DFT results

| Formula | Symmetry | Case | Method | Remark | Result | experiment |
|---|---|---|---|---|---|---|
| monoclinic KAuTeSe<sub>2</sub> | C2/c, monoclinic | - | GGA-PBEsol | doubtful | static dielectric constant 17.5 | - |
| monoclinic C<sub>28</sub>H<sub>14</sub>O<sub>6</sub> | P2<sub>1</sub>/c, monoclinic | pressure: 4 GPa | rVV10 | doubtful: the cell isn't fully relaxed | harmonic mean of the directional hole effective masses 1.803 mₑ | - |
| monoclinic YScTl<sub>2</sub>S<sub>4</sub> | P2/m, monoclinic | - | HSE06 hybrid DFT | - | mean bond length between the S site and its 6 nearest neighbours 2.952 Å | - |
| tetragonal ordered Hg<sub>0.8</sub>Zn<sub>0.2</sub>Se<sub>0.2</sub>Te<sub>0.8</sub> | I-4m2, tetragonal | - | Stillinger-Weber (force field) | - | elastic tensor component C<sub>44</sub> 18.50 GPa; isotropic Poisson ratio (VRH) 0.344; polycrystalline longitudinal sound velocity 2.956 km s⁻¹; speed of sound (shear waves, polycrystal) 1.440 km s⁻¹; Debye temperature derived from elastic moduli 152.7 K | - |
| orthorhombic ZrCoSi<sub>3</sub> | Cmmm, orthorhombic | - | GGA-PBEsol | without LO-TO splitting | highest-frequency Γ mode without LO–TO splitting 518 1/cm | - |
| tetragonal FeO | I4/mmm, tetragonal | - | r2SCAN meta-GGA | not the ground state | average volume per atom 9.9 Å³/atom | FeO (R-3m): volume = 10.07 Å³/atom (8 K, diffraction) |
| tetragonal Ca<sub>2</sub>CuAgNiO<sub>2</sub>S<sub>2</sub> | I-4m2, tetragonal | - | OFR2 | - | magnetic moment 0.04 Bohr magnetons per atom | - |
| trigonal ordered Cs<sub>0.5</sub>K<sub>0.5</sub>SnAs | P3m1, trigonal | - | GGA-PBEsol | - | min. optical phonon freq. at Γ (imag. as negative) 35.89 1/cm | - |
| monoclinic Pb<sub>7</sub>STe<sub>6</sub> | C2/m, monoclinic | -0.5% equibiaxial strain in (001) | r2SCAN meta-GGA | - | average volume per atom 33.4 Å³/atom | - |
| monoclinic Ba<sub>4</sub>PbSeI<sub>2</sub> | P2/m, monoclinic | - | rSCAN | doubtful: it includes the strain energy of another functional's geometry | E<sub>f</sub> -1.69 eV per atom | - |
| trigonal ordered Ca<sub>0.5</sub>Sr<sub>0.5</sub>Sc<sub>2</sub>O<sub>4</sub> | P-31m, trigonal | - | MACE-MPA-0 (machine-learned potential) | - | average volume per atom 16.8 Å³/atom | - |
| monoclinic BaSr<sub>5</sub>O<sub>6</sub> | C2/m, monoclinic | - | r2SCAN meta-GGA | doubtful | harmonic mean of the directional hole effective masses 1.168 mₑ | - |
| rhombohedral CoCr<sub>2</sub>SnO<sub>6</sub> | R3, rhombohedral | - | r2SCAN meta-GGA | - | E<sub>f</sub> -1.97 eV per atom | - |
| monoclinic C<sub>5</sub>H<sub>8</sub>Cl<sub>8</sub>V<sub>2</sub>O<sub>5</sub> | P2<sub>1</sub>/c, monoclinic | - | r2SCAN+D3(BJ) | - | crystallographic density D<sub>x</sub> 2.111 g cm⁻³; mean nearest-neighbour distance 1.519 Å; cell parameter a 8.729 Å; lattice parameter b 14.66 Å; lattice parameter c 13.53 Å; angle β between the conventional lattice vectors a and c 104.2 degrees | - |
| Ca2Cu3AlSn4 | P-4m2 | - | PET-OMat-S (machine-learned potential) | - | E<sub>f</sub> -0.30 eV per atom | - |
| orthorhombic ordered PtSi<sub>0.25</sub>Ge<sub>0.75</sub> | Pmm2, orthorhombic | - | GGA-PBEsol | - | E<sub>f</sub> 0.37 eV per atom | - |
| cubic Bi<sub>2</sub>Ge<sub>2</sub>O<sub>7</sub> | Fd-3m, cubic | uniaxial [001] strain of +1.2% | r2SCAN meta-GGA | - | E(ε) − E(0) 1.177 meV per atom; uniaxial stress (tension positive) 2.810 GPa | - |
| tetragonal Ta<sub>4</sub>VCo<sub>5</sub> | P4/mmm, tetragonal | - | GGA-PBEsol | - | calculated band gap 0.00 eV | - |
| hexagonal FeWP<sub>2</sub> | P6<sub>3</sub>/mmc, hexagonal | - | MACE-MPA-0 (machine-learned potential) | - | average volume per atom 13.0 Å³/atom | - |
| orthorhombic Ti<sub>2</sub>WAl<sub>3</sub> | Cmmm, orthorhombic | - | r2SCAN meta-GGA | - | DOS within ~0.2 eV of E<sub>F</sub> 0.652 states/eV per atom | - |
| Y5Nb2O12 | C2/m | +2% biaxial strain in the (001) plane | GGA-PBEsol | - | DOS within ~0.4 eV of E<sub>F</sub> 0.086 states/eV per atom; E(ε) − E(0) 9.006 meV per atom; direction-averaged in-plane stress σ<sub>ip</sub> (positive for tension) 5.596 GPa | - |
| orthorhombic Mg<sub>3</sub>MnO<sub>4</sub> | Cmmm, orthorhombic | - | r2SCAN meta-GGA | - | E<sub>f</sub> -2.68 eV per atom | - |
| monoclinic Co<sub>5</sub>B<sub>2</sub> | C2/c, monoclinic | - | GGA-PBEsol | - | average volume per atom 8.9 Å³/atom | - |
| trigonal Zr<sub>3</sub>Pt<sub>2</sub>NiSi<sub>3</sub> | P3m1, trigonal | - | GGA-PBEsol | - | E<sub>f</sub> -0.99 eV per atom | - |